Calculated properties

## GeSiO4 in F-43m
DFT-PBEsol results
remark: doubtful
lattice parameter along the a axis: 7.741 Å

## GeP, nanosheet
DFT-PBEsol results
lattice parameter along the a axis: 3.639 Å
cell length b: 21.05 Å
⟨d$_{NN}$⟩: 2.338 Å
thickness excluding van der Waals radii: 4.923 Å

## GdFe$_{6}$Al$_{6}$ in #71
PBE+U results
lattice parameter along the a axis: 4.995 Å
cell length b: 8.530 Å
lattice parameter c: 8.655 Å

## W$_{2}$MoGeSi$_{5}$ in #8, biaxial ε$_{∥}$ = +0.75%, (001) plane
DFT-PBE results
lattice parameter along the a axis: 12.24 Å
cell length b: 4.626 Å
lattice parameter c: 4.575 Å
crystal density: 8.834 g/cm3
⟨d$_{NN}$⟩: 2.617 Å
minimum distance from Si to its nearest neighbors: 2.595 Å

## InGaAlN$_{3}$ in #8, biaxial ε$_{∥}$ = +1.2%, (010) plane
DFT-PBE results
lattice parameter along the a axis: 12.38 Å
cell length b: 3.269 Å
lattice parameter c: 7.949 Å
crystal density: 5.425 g/cm3
⟨d$_{NN}$⟩: 1.969 Å
minimum distance from Al to its nearest neighbors: 1.871 Å

## MnSbSe$_{2}$I in #12, NSP calculation
DFT-PBE results
lattice parameter along the a axis: 13.50 Å
cell length b: 3.827 Å
lattice parameter c: 9.302 Å
crystal density: 6.389 g/cm3
⟨d$_{NN}$⟩: 2.546 Å
expt.: MnSbSe2I (C2/m): a = 13.319, b = 4.036, c = 10.105 Å (153 K, X-ray diffraction, on the paper's own axes)

## Ti2CN in R-3m, +1.2% uniaxial strain along [1-100]
DFT-PBE results
lattice parameter along the a axis: 3.058 Å
lattice parameter c: 14.85 Å
crystal density: 5.081 g/cm3
⟨d$_{NN}$⟩: 2.143 Å
minimum distance from Ti to its nearest neighbors: 2.141 Å
longest Ti–X distance (X = first-shell neighbor): 2.170 Å

## HfCo$_{6}$Ge$_{6}$ in #191
DFT-PBE results
lattice parameter along the a axis: 5.054 Å
lattice parameter c: 7.771 Å

## TaNbC$_{2}$ in #164
DFT-PBEsol results
lattice parameter along the a axis: 3.145 Å
lattice parameter c: 15.39 Å
crystal density: 11.26 g/cm3
⟨d$_{NN}$⟩: 2.220 Å
d$_{min}$(Nb–any atom): 2.222 Å

## Li2Fe3AsO8 in R-3m
PBE+U results
lattice parameter along the a axis: 5.986 Å
lattice parameter c: 14.55 Å

## WTaCN in #6, biaxial ε$_{∥}$ = +4.5%, (001) plane
DFT-r2SCAN results
lattice parameter along the a axis: 5.291 Å
cell length b: 3.057 Å
lattice parameter c: 11.30 Å
crystal density: 14.20 g/cm3
⟨d$_{NN}$⟩: 2.225 Å
minimum distance from W to its nearest neighbors: 2.177 Å

## Sr$_{2}$TiNbO$_{6}$ in #123, biaxial ε$_{∥}$ = -2%, (001) plane
DFT-PBE results
lattice parameter along the a axis: 3.927 Å
lattice parameter c: 8.104 Å
crystal density: 5.475 g/cm3
⟨d$_{NN}$⟩: 2.128 Å
minimum distance from Nb to its nearest neighbors: 1.963 Å
longest Nb–X distance (X = first-shell neighbor): 2.033 Å

## GaAlAsSb in P3m1
DFT-PBEsol results
lattice parameter along the a axis: 4.163 Å
lattice parameter c: 27.44 Å
crystal density: 4.732 g/cm3
⟨d$_{NN}$⟩: 2.523 Å
minimum distance from As to its nearest neighbors: 2.462 Å
longest As–X distance (X = first-shell neighbor): 2.521 Å

## Sn5GeSi4 in Imm2, -1% biaxial strain in the (001) plane
DFT (LDA) results
lattice parameter along the a axis: 4.188 Å
cell length b: 20.81 Å
lattice parameter c: 6.023 Å
crystal density: 4.926 g/cm3
⟨d$_{NN}$⟩: 2.514 Å
minimum distance from Sn to its nearest neighbors: 2.562 Å

## InGa$_{3}$O$_{6}$ in #8
DFT-PBEsol results
remark: doubtful
lattice parameter along the a axis: 11.46 Å
lattice parameter c: 6.750 Å
longest Ga–X distance (X = first-shell neighbor): 2.159 Å

## V$_{6}$OsGe in #200
DFT-PBE results
lattice parameter along the a axis: 4.780 Å
crystal density: 8.641 g/cm3
⟨d$_{NN}$⟩: 2.439 Å